First-principles data

At the DFT-HSE06 level, NaLiO [P4/nmm] shows a theoretical min. direct gap of 5.18 eV.

As measured, La2Se3 (I-43d) has a band gap of 2.3 eV and a density of 6.32 g/cm³. At the DFT-HSE06 level, La2Se3 [Pnma] shows a theoretical min. direct gap of 1.32 eV, a theoretical density of 6.08 g/cm^3 and a decomposition energy (negative if stable) of -96 meV atom⁻¹.

At the r²SCANh level, cesium sodium molybdenum fluoride (Cs2NaMoF6) [No. 225] shows a theoretical min. direct gap of 4.30 eV and a theoretical density of 4.83 g/cm^3.

As measured, SrSiN2 (P21/c) has a band gap of 4.2 eV (powder, diffuse reflectance). At the DFT-r2SCAN level, SrSiN2 [No. 33] shows a theoretical min. direct gap of 3.56 eV.